Calculated properties

crystal, space group, case, functional, remark, result, expt.
TaW3Si8, Pmmm, +3% biaxial strain in the (001) plane, PBE, -, average volume per atom 15 Å³ per atom, -
CdZn3S3Se, R3m, -, Stillinger-Weber (force field), -, lowest zone-center optical phonon frequency (negative if imaginary) 124.8 cm^-1, -
Mg₂ZnO₃, "P3m1, #156", -1.6% biaxial strain in the (0001) plane, r²SCAN, -, average volume per atom 12 Å³ per atom, -
rhodium, "Fd3̄m, #227", -, PBE, -, c44 91.22 GPa; maximum local spin moment 0.828 μ_B; Poisson's ratio from the Hill-averaged bulk and shear moduli 0.327; polycrystalline longitudinal sound velocity 5.164 km/s; transverse sound velocity vt of the polycrystalline aggregate 2.619 km/s; θD from the mean sound velocity 353.7 K, "Rh (Fm-3m): transverse speed of sound = 3470 m/s; Rh (fcc, Fm-3m): Poisson's ratio = 0.26 (298 K, annealed), longitudinal speed of sound = 6190 m/s (293 K); Rh (phase not stated): Debye temperature = 480 K (mostly from low-temperature calorimetry)"
Zn₃In, "Pm3̄m, #221", -, PBEsol, -, average volume per atom 17 Å³ per atom, -
PbCdSeTe, "R3m, #160", at 3 GPa, r²SCAN, -, (V − V0)/V0 -4.870 %, -
Sc₄YInN₆, "C2/m, #12", -, PBEsol, -, average volume per atom 12 Å³ per atom, -
lanthanum iodide, "P6₃/m, #176", -, PBE, -, lowest zone-center optical phonon frequency (negative if imaginary) 39.35 cm^-1; ε∞ (isotropic average) 5.376; directionally averaged long-wavelength refractive index 2.319; linear birefringence (e-ray index minus o-ray index) 0.137, -
WSTe, "P6̄m2, #187", -, PBE+D3(BJ), -, average volume per atom 21 Å³ per atom, -
BiFeO3, R3c, -, r²SCAN, not the ground state, net magnetization 0.9 μB/atom, "BiFeO3 (perovskite): saturation moment per atom = 0.01 μB (in a saturating field, 5 K, weak ferromagnetism of canted antiferromagnet, epitaxial film, SQUID magnetometry)"
stannite-type CZTSe, -, -2.4% biaxial strain in the (110) plane, PBEsol, -, average volume per atom 22 Å³ per atom, unstrained Cu2ZnSnSe4 (I-42m): volume = 22.93 Å³/atom (diffraction)
Ba₄Zr₂SnPbO₁₂, "I4/mmm, #139", +2.25% shear strain between [110] and [001], HSEsol, -, calculated smallest valence-to-conduction band gap at the same k-point 2.647 eV, -
GeBi2Sb2Te7, P-3m1, +1% biaxial strain in the (0001) plane, HSE06@PBE, "doubtful: the step to a band edge, which was taken from another method's bands, may not hold here", calculated VBM–CBM gap 0.4 eV, -
Ga₇P₆As, "R3m, #160", +2.25% shear strain between [0001] and [1-100], PBE, -, hole conductivity effective mass (directional harmonic mean) 0.215 m0; E(ε) − E(0) 1.511 meV atom⁻¹; stress in shear 1.015 GPa, -
Ta3C2Si, P63/mmc, -, PBEsol, -, density of states within about 0.4 eV of the Fermi energy 0.439 states/eV per atom, -
cubic perovskite strontium titanate, -, -1.2% biaxial strain in the (110) plane, rigid-ion Morse (force field), -, E(ε) − E(0) 3.953 meV atom⁻¹; mean in-plane stress σ∥ (positive = tensile) -4.452 GPa, -